Computed values

trigonal Mn-Fe-Co-Pt compound MnFe2Co4Pt2 in P3m1 by PBEsol → net magnetization 1.61 μ_B/atom
tetragonal W-Fe-Ni compound WFe3Ni4 in I4/mmm by r2SCAN → net magnetization 1.16 μ_B/atom
tetragonal Co6 Sb1 Si1 in P4/mmm, uniaxial strain ∥ [001]: -2.25% by MVS → net magnetization 0.97 μ_B/atom
hexagonal VSe (vanadium selenide) in P63/mmc, uniaxial strain ∥ [1-100]: +1.6% by PBEsol+SOC (remark: not the ground state) → net magnetization 1.29 μ_B/atom
cubic Mn-Co-Sn compound MnCo2Sn in Fm-3m, uniaxial strain ∥ [110]: +2% by PBEsol → net magnetization 1.26 μ_B/atom [measured: unstrained MnCo2Sn (Fm-3m): saturation moment per atom 1.27 μB (saturation magnetisation)]
cubic MnPt2Sb (manganese platinum antimonide) in Fm-3m by WC → net magnetization 1.06 μ_B/atom
hexagonal W-Ir-Co compound W2Ir3Co3 in P-6m2 by MS2 → net magnetization 0.47 μ_B/atom
orthorhombic Fe-Pd-Ni compound Fe3Pd3Ni2 in Pmmm by PBEsol → net magnetization 1.38 μ_B/atom
tetragonal La4 Se2 Te1 Ti1 in I4/mmm by PBEsol → net magnetization 0.37 μ_B/atom
tetragonal ZrTaNi2Si4 (zirconium tantalum nickel silicide) in P4mm by PBEsol → net magnetization 0.02 μ_B/atom
BaCrF6 in Fm-3m by SCAN+rVV10 → net magnetization 0.25 μ_B/atom
rhombohedral Mg-Mn-Rh compound MgMnRh2 in R-3m by AM05 → net magnetization 0.00 μ_B/atom